Simulation summary

* MgZnO2 (space group Pna21): r2SCAN computed Eg (direct) 2.72 eV [measured: MgZnO2 (alloy, P63mc): band gap 4.5 eV (film)]
* Ag5VS4F2 (space group Amm2, #38): HSE06 electronic part of the relative permittivity (εel) 7.55, real part of the refractive index 2.75, Δn 0.416, below-bandgap Fresnel reflectance 0.217, αe 37.5 Å³ per formula unit
* LuHCl (space group R-3m, #166): r2SCAN superconducting critical temperature Tc at μ* = 0.10 0.00 K, superconducting critical temperature Tc at μ* = 0.16 0.00 K
* tau-MnAl (space group P4/mmm): r2SCAN absolute Raman scattering efficiency of the strongest line 0 ×10⁻⁹ per cm per sr, Raman scattering efficiency dS/dΩ summed over all modes 0 ×10⁻⁹ per cm per sr